{"compound": "ordered W0.5Mo0.5S1.75Se0.25", "space_group": "#6", "method": "GFN1-xTB (tight binding)", "hole mass (harmonic mean over directions) [m_e]": 0.913, "shear modulus (Hill average) [GPa]": 31.54, "Young's modulus (Hill average) [GPa]": 79.89, "Poisson's ratio (Hill average)": 0.267}
{"compound": "rhodium iridium oxide RhIr3O8", "space_group": "#65", "method": "DFT-LDA", "formation energy [eV/atom]": -1.22}
{"compound": "SiC7", "space_group": "#215", "system": "+2.4% biaxial strain in the (001) plane", "method": "MEAM (force field)", "volume [Å³/atom]": 6.2}
{"compound": "Na4H3F", "space_group": "#221", "system": "-1% uniaxial strain along [110]", "method": "rev-vdW-DF2", "volume [Å³/atom]": 13.6}
{"compound": "rhombohedral Ba2BiTaO6", "system": "-1% biaxial strain in the (0001) plane", "method": "HSE", "computed band gap [eV]": 3.65, "expt.": "Ba2BiTaO6 (R-3): band gap = 3.2 eV (film, 40 nm, optical absorption)"}
{"compound": "AuInSn2", "space_group": "P-3m1", "method": "GGA-PBE", "elastic Debye temperature [K]": 130.7}
{"compound": "intermetallic PtTl4", "space_group": "#229", "system": "at 4 GPa", "method": "GGA-PBEsol", "volume [Å³/atom]": 26.2}
{"compound": "defect chalcopyrite CdIn2Te4", "space_group": "I-4", "system": "+0.8% uniaxial strain along [001]", "method": "GGA-PBE", "computed smallest direct gap [eV]": 0.772, "expt.": "unstrained CdIn2Te4 (I-4): smallest direct gap = 1.25 eV (293 K, unpolarized, optical absorption)"}
{"compound": "indium gallium nitride In5GaN6", "space_group": "#156", "system": "+1.5% biaxial strain in the (0001) plane", "method": "GFN1-xTB (tight binding)", "volume [Å³/atom]": 16.9}
{"compound": "scandium niobium carbide ScNbC2", "space_group": "#123", "method": "GGA-PBEsol", "volume [Å³/atom]": 11.4}
{"compound": "ordered In0.5Ga0.5P", "space_group": "#156", "system": "on the lattice of InGaAs2", "method": "HSEsol", "computed smallest direct gap [eV]": 0.538, "expt.": "unstrained In0.5Ga0.5P (alloy, F-43m): band gap = 1.9 eV (298 K, direct, random alloy (disordered Ga/In))"}
{"compound": "ordered LiTa0.5Nb0.5O3", "space_group": "#38", "system": "+4.5% biaxial strain in the (100) plane, other dimensions held", "method": "GGA-PBEsol", "remark": "doubtful", "hole mass (harmonic mean over directions) [m_e]": 3.999}
{"compound": "ordered Hf0.25Zr0.75Se2", "space_group": "#166", "method": "DFT-LDA", "density of states within about 0.4 eV of the Fermi level [states/eV per atom]": 0.410}
{"compound": "PdCoO2 delafossite", "system": "-1.5% uniaxial strain along [1-100]", "method": "CHGNet 0.3.0 (machine-learned potential)", "energy relative to the unstrained cell [meV/atom]": 0.680, "uniaxial stress, positive in tension [GPa]": -1.379}
{"compound": "alpha-LiH2N", "space_group": "I-4", "system": "-4.5% biaxial strain in the (110) plane", "method": "r²SCAN+D4", "static dielectric constant": 6.2}
{"compound": "SbPbPO6", "space_group": "#149", "method": "GGA-PBE", "elastic constant C13 [GPa]": 52.58, "elastic constant C33 [GPa]": 126.8, "elastic constant C44 [GPa]": 38.64, "Poisson's ratio (Hill average)": 0.298, "longitudinal speed of sound in a polycrystal [km/s]": 5.316, "transverse speed of sound in a polycrystal [km/s]": 2.850}
{"compound": "BaMn2As2", "space_group": "I4/mmm", "system": "spins alternating (100) planes", "method": "AM05", "density of states within about 0.4 eV of the Fermi level [states/eV per atom]": 0.360, "largest spin moment on one atom [μB]": 3.616, "expt.": "BaMn2As2 (tetragonal ThCr2Si2-type, I4/mmm): ordered moment = 3.88 μB (for Mn, 10 K, neutron powder diffraction)"}
{"compound": "cubic zirconium mononitride", "method": "DFT-LDA", "density of states within about 0.2 eV of the Fermi level [states/eV per atom]": 0.320, "mean Fermi velocity [10⁵ m/s]": 10.51, "shear modulus (Hill average) [GPa]": 171.0, "Young's modulus (Hill average) [GPa]": 427.5, "elastic constant C11 [GPa]": 626.9, "elastic constant C12 [GPa]": 114.3, "expt.": "shear modulus = 153 GPa (rock salt, average shear modulus), Young's modulus = 510 GPa (fcc), C11 = 471 GPa (rock salt), C12 = 88 GPa (rock salt)"}
{"compound": "magnesium metasilicate (MgSiO3)", "space_group": "#155", "method": "WC", "lowest optical phonon at the zone centre (negative if imaginary) [cm⁻¹]": 204.1}
{"compound": "ordered Hg0.5Zn0.5Se", "space_group": "#156", "method": "Stillinger-Weber (force field)", "volume [Å³/atom]": 25.3}
{"compound": "tin titanium oxide SnTi2O6", "space_group": "#5", "method": "GGA-PBEsol", "density [g/cm³]": 3.053, "mean distance to the nearest neighbour [Å]": 1.819, "lattice constant a [Å]": 9.859, "lattice constant b [Å]": 5.560, "lattice constant c [Å]": 6.161, "β of the conventional cell [°]": 90.68}
{"compound": "ordered MgHf0.5Zr0.5O3", "space_group": "#123", "method": "HSE06@PBE", "computed band gap [eV]": 2.16}
{"compound": "IGZO (InGaZnO4)", "space_group": "#160", "system": "-3% uniaxial strain along [11-20]", "method": "WC", "computed smallest direct gap [eV]": 1.062, "expt.": "unstrained InGaZnO4 (R-3m): band gap = 3.27 eV (powder, optical gap)"}
{"compound": "ordered Ge0.5Si0.5O2", "space_group": "#5", "method": "r²SCAN+D3(BJ)", "electron effective mass [m_e]": 0.58}
{"compound": "tin cadmium oxide SnCdO2", "space_group": "#99", "method": "PBE+D3", "remark": "doubtful", "electron effective mass [m_e]": 0.44}
{"compound": "Mn3TeO6", "space_group": "R-3", "system": "+0.5% uniaxial strain along [11-20]", "method": "GGA-PBEsol", "volume [Å³/atom]": 12.0, "expt.": "unstrained Mn3TeO6 (R-3): volume = 12.11 Å³/atom (293 K, diffraction)"}
{"compound": "Sr5Zn4Al", "space_group": "P4/mmm", "method": "GGA-PBEsol", "bulk modulus [GPa]": 43}
{"compound": "sodium lanthanum zirconium oxide NaLaZr2O6", "space_group": "#123", "method": "GGA-PBEsol", "remark": "without LO-TO splitting", "highest zone-center phonon [cm-1]": 762}
{"compound": "CuAl2B6", "space_group": "C2/m", "method": "GGA-PBE", "density of states within about 0.2 eV of the Fermi level [states/eV per atom]": 0.182}
{"compound": "intermetallic TiCuBi", "space_group": "#194", "method": "r²SCAN", "magnetic moment [μB/atom]": 0.39}
{"compound": "SrFe2P4O14", "space_group": "#2", "system": "-1.5% biaxial strain in the (001) plane", "method": "rSCAN", "remark": "not the ground state; doubtful", "hole mass (harmonic mean over directions) [m_e]": 1.604}
{"compound": "LiAg3Cl4", "space_group": "P-43m", "system": "-2% biaxial strain in the (001) plane", "method": "CHGNet 0.3.0 (machine-learned potential)", "volume [Å³/atom]": 26.0}